Computed values

Q: What does SevenNet-0 (machine-learned potential) give for the (100) facet of D022 VNi3 (3.5 Å thick)?
A: The specific surface energy is 2.38 J/m^2.

Task: estimate the GGA-PBE result for the (110) facet of LiCoO2 [P4/mmm, No. 123] (4.2 Å thick).
Answer: mean nearest-neighbour (NN) spacing 1.899 Å, film thickness (nucleus to nucleus) 2.540 Å and min. internuclear distance 1.899 Å

Task: estimate the GGA-PBEsol result for the (110) surface of thortveitite-type In2Ge2O7 [C2/m] (15.9 Å film) (remark: doubtful: it includes the strain energy of another functional's geometry).
Answer: specific surface energy 1.05 J/m^2

Task: estimate the PW91 result for the Bi_S defect in LiAuS [Fddd, No. 70] (1 out of 8) (remark: doubtful).
Answer: calculated widest band gap in the vicinity of the Fermi level 0.611 eV

Q: What does GGA-PBE give for the (010) facet of SnSi2 [Imm2, No. 44] (d_slab = 18.6 Å, hydrogen termination)?
A: The electron affinity is 3.95 eV.

Q: What does GGA-PBEsol give for the (001) facet of MgTiO3 [C2/m, No. 12] (6.4 Å thick)?
A: The electron affinity is 3.74 eV.

Q: What does MEAM (force field) give for MnCoNi [P3m1, No. 156]?
A: The incompressibility is 182 GPa.

Q: What does GGA-PBE give for the In_Hg defect in SrHg [Pm-3m, No. 221] (1 out of 16)?
A: The ΔE_sub is 0.16 eV.

Task: estimate the PBE+D3(BJ) result for a sheet of ZrTiTe4 [P2/m] (2 layers).
Answer: energy of cleavage 0.65 J/m^2

Task: estimate the SevenNet-0 (machine-learned potential) result for the (001) facet of HfGe2 [Cmcm, No. 63] (9.3 Å thick).
Answer: specific surface energy 1.16 J/m^2

Q: What does r2SCANh give for SiC [P3m1, No. 156]?
A: The calculated widest band gap in the vicinity of the Fermi level is 1.435 eV and the calculated highest occupied to lowest unoccupied eigenvalue gap is 1.435 eV.
Experiment gives SiC (phase not stated) a band gap of 3.0 eV (298 K).

Task: estimate the LDA result for a (11-20)-oriented slab of GeTe (thickness of about 10 Å, with substitution of the outermost Ge by Sn).
Answer: ionisation energy 4.62 eV

Q: What does r²SCAN give for Ga5AlSb6 [Cm, No. 8] (remark: doubtful: the gap is so narrow that the bands may be inverted)?
A: The electron effective mass is 0.02 m₀.

Task: estimate the r²SCAN result for TaVN2 [P-6, No. 174].
Answer: ΔHf -1.30 eV atom⁻¹

Q: What does GGA-PBEsol give for ordered CoNiAl0.5In1.5 [I4mm, No. 107]?
A: The theoretical density is 8.985 g/cm^3, the mean nearest-neighbour (NN) spacing is 2.595 Å, the unit cell dimension a is 4.311 Å, the unit-cell parameter c is 12.07 Å, the In–neighbour distance averaged over the 8 closest atoms is 2.648 Å and the Al–neighbour distance averaged over the 8 closest atoms is 2.585 Å.

Task: estimate the GGA-PBE result for the C_N defect (next to 1 Al and 3 Ga) in GaAl2N3 [P63mc, No. 186] (16.7% C substitution).
Answer: unit cell dimension a 3.151 Å, unit-cell parameter c 15.67 Å, mean distance between the dopant and its 4 nearest neighbours 2.024 Å and per-atom volume change ΔV/V0 1.951 %

Task: estimate the GGA-PBEsol result for Na2ZnGeO4 [C2221, No. 20].
Answer: electron effective mass 0.36 m₀

Task: estimate the GGA-PBEsol result for Co2HfSi2 [I4/mmm, No. 139].
Answer: electronic density of states near the Fermi level (within about 0.4 eV) 0.545 states/eV per atom

Q: What does GGA-PBEsol give for tetragonal SrRuO3 [I4/mcm, No. 140]?
A: The cell volume per atom is 11.9 Å^3/atom.
As measured, SrRuO3 (Pnma) has a volume of 12.08 Å³/atom (diffraction).

Q: What does LDA give for Sn2AsI [R-3m, No. 166]?
A: The unit cell dimension a is 4.236 Å, the unit-cell parameter c is 22.18 Å, the theoretical density is 6.350 g/cm^3, the mean nearest-neighbour (NN) spacing is 2.969 Å and the min. internuclear distance is 2.858 Å.

Task: estimate the GGA-PBEsol result for the (10-10) facet of ordered Cd0.5Mg0.5O [R-3m, No. 166] (5.4 Å thick).
Answer: mean nearest-neighbour (NN) spacing 1.994 Å, film thickness (nucleus to nucleus) 7.763 Å and min. internuclear distance 1.881 Å

Task: estimate the r²SCAN result for ordered Ge0.75Si0.25 [P-4m2, No. 115].
Answer: calculated widest band gap in the vicinity of the Fermi level 0.429 eV and calculated highest occupied to lowest unoccupied eigenvalue gap 0.429 eV

Q: What does GGA-PBEsol give for the In_Zn defect in ordered Zn2Sn0.5Si0.5O4 [I-4, No. 82] (1 out of 8)?
A: The unit cell dimension a is 7.247 Å, the unit-cell parameter c is 6.681 Å, the mean distance between the dopant and its 4 nearest neighbours is 2.124 Å and the per-atom volume change ΔV/V0 is 1.600 %.

Q: What does LDA give for TiGeSi2N4O2 [P1] (remark: doubtful: it includes the strain energy of another functional's geometry)?
A: The ΔE_mix vs. Cm GeSiN2O and Cm TiSiN2O is 30.02 meV/atom.